Calculated properties

When V3Ni (Pm-3n) is calculated with r2SCAN, the largest atom-resolved magnetic moment is 0.37 Bohr magnetons, the J_s is 0.00 T, the abs(P(E_F)) is 0.0 % and the energy of the lowest non-ferromagnetic order relative to the ferromagnetic state is -5 meV per magnetic atom.
We ran r2SCAN on Rh₄YNaB₄ (F222) and found that its mean atomic volume is 14.1 Å³ per atom.
We ran r2SCAN on caesium hexafluorosilicate (P-3m1) and found that its net spin moment is 0.00 μ_B/atom.
When La2SnS5 (Pbam) is calculated with r2SCAN+rVV10, the mass per unit volume is 5.14 g cm⁻³, the energy relative to the most stable decomposition products is -30 meV/atom and the E_coh per atom is 5.24 eV atom⁻¹.
When Al₃Fe₂Y₃O₁₂ (Ia-3d) is calculated with r2SCAN+U, the K_0 is 178 GPa.
When double perovskite NbCoSr₂O₆ (Fm-3m) is calculated with r2SCAN+rVV10, the heat of formation is -2.84 eV atom⁻¹.
When Li2CrO3 (Immm) is calculated with r2SCAN+U, harmonic, the softest zone-centre optic mode frequency (r²SCAN+U, negative when imaginary) is 234 cm^-1, the r2SCAN+U wavenumber of the highest optical mode at Γ excluding the non-analytical term is 628 cm^-1, the lowest phonon frequency at cell-doubling wave vectors (r2SCAN+U, negative if imaginary) is 100 cm^-1, the largest imaginary phonon frequency (r2SCAN+U, reported as negative, 0 if none) is 0 cm^-1, the maximum phonon frequency (r2SCAN+U) is 684 cm^-1 and the average phonon frequency (r2SCAN+U) is 396 cm^-1.
We ran PBE on LaNaAs₂ (Cmcm) and found that its heat of formation is -0.79 eV atom⁻¹.
When yttrium sesquitelluride (Pnma) is calculated with HSE06, the computed minimum direct band gap is 0.60 eV.
We ran r2SCAN+rVV10 on MgNa₂SiS₄ (Pc) and found that its mass per unit volume is 2.18 g cm⁻³ and its E_coh per atom is 3.93 eV atom⁻¹.
We ran PBE on Ti₂Be₂O₅ (C2/m) and found that its mean atomic volume is 9.1 Å³ per atom.
When RbV2S2F (P4/mmm) is calculated with r2SCAN+rVV10, the net spin moment is 0.00 μ_B/atom.
When AlTi₃O (Pm-3m) is calculated with r2SCAN, the largest atom-resolved magnetic moment is 0.28 Bohr magnetons, the J_s is 0.24 T, the abs(P(E_F)) is 31 % and the energy of the lowest non-ferromagnetic order relative to the ferromagnetic state is 2.3 meV per magnetic atom.
When AuSrOBr (Cmcm) is calculated with PBE, the computed minimum direct band gap is 2.35 eV.
When LiAg2SI (Fmm2) is calculated with r2SCAN+rVV10, the computed band-gap energy is 0.97 eV.
When Lu2Co2Sn (P4/mbm) is calculated with r2SCAN (remark: the magnetic order is undecided), the largest atom-resolved magnetic moment is 1.47 Bohr magnetons, the J_s is 0.00 T, the abs(P(E_F)) is 0.0 % and the energy of the lowest non-ferromagnetic order relative to the ferromagnetic state is -4.4 meV per magnetic atom.
We ran r2SCAN on Cr₃KS₅ (C2/m) and found that its mass per unit volume is 3.43 g cm⁻³, its energy relative to the most stable decomposition products is -10 meV/atom and its E_coh per atom is 4.08 eV atom⁻¹.
When CoKSi₂O₆ (C2/c) (without spin polarization) is calculated with r2SCAN, the mass per unit volume is 3.89 g cm⁻³ and the E_coh per atom is 5.55 eV atom⁻¹.
We ran r2SCAN on ZnPdGd (P-62m) and found that its K_0 is 93 GPa.
We ran r2SCAN on Os₄NiHf₅ (P4/mmm) and found that its net spin moment is 0.00 μ_B/atom.
When CsRaBiThO6 (F-43m) is calculated with HSE06, the computed minimum direct band gap is 3.26 eV.
We ran HSEsol on Sr2ThSe4 (Cmmm) and found that its mean atomic volume is 33.7 Å³ per atom.
When CoF2 (P42/mnm) is calculated with r2SCAN, the heat of formation is -2.24 eV atom⁻¹. Experiment gives it a formation enthalpy of -674 kJ/mol (powder, 298 K, solid-electrolyte emf against Ni/NiF2).
When NaC₂N₃ (R32) is calculated with r2SCAN, the net spin moment is 0.00 μ_B/atom.